Simulation summary

[VASP (PBEsol with hybrid band edges)] Ge:Ga ([Ga] = 10^19.7 cm⁻³) grown at 600 °C: log₁₀ of the hole density in cm⁻³ = 19.70, solid solubility as log10(atoms/cm³) = 20.39, dopant supersaturation = -0.348 eV
[r²SCAN] SnGeO4 [P2/c]: net magnetic moment μ = 0.00 μ_B/atom
[r²SCAN] Yb2Th3 [P-3m1]: calculated E_g = 0.00 eV
[GGA-PBE] LuGe [Cmcm]: ρ_calc = 9.63 g/cm3, energy above the convex hull of competing phases = -22 meV per atom, atomization energy per atom = 4.74 eV atom⁻¹, density of states at the Fermi level = 0.43 per eV per atom
[HSE06+D3] CuGaI4 [I-4]: mean atomic volume = 33.8 Å³/atom [experiment: volume 35.91 Å³/atom (diffraction)]
[r2SCAN+rVV10] aluminum orthoarsenate [R32]: ρ_calc = 2.68 g/cm3, energy above the convex hull of competing phases = 158 meV per atom, atomization energy per atom = 5.12 eV atom⁻¹ [experiment: AlAsO4 (trigonal, P3121): density 3.359 g/cm³]
[the study of adsorption in HSE06+D4 (starting from r2SCAN+rVV10's structures)] (110) CuIn5S8 thiospinel surface: adsorption energy E_ads of CO calculated using HSE06 with the D4 dispersion correction = -0.76 eV
[r2SCAN+rVV10] zirconium chloride [Pca21]: net magnetic moment μ = 0.00 μ_B/atom